Computed values

Sr2CuFeO3Se (P4/nmm)
functional: DFT (PBEsol)
density: 5.847 g/cm³
mean distance to the nearest neighbour: 2.208 Å
lattice constant a: 3.882 Å
lattice constant c: 15.89 Å
mean distance from the Sr site to its first shell of neighbours: 2.511 Å
experimental value: a = 3.938, c = 15.971 Å (300 K, synchrotron powder X-ray diffraction)

Mg2STe (Cm)
functional: hybrid DFT (HSE06)
density: 3.116 g/cm³
mean distance to the nearest neighbour: 2.539 Å
lattice constant a: 7.390 Å
lattice constant b: 4.267 Å
lattice constant c: 7.458 Å
β of the conventional cell: 109.3 °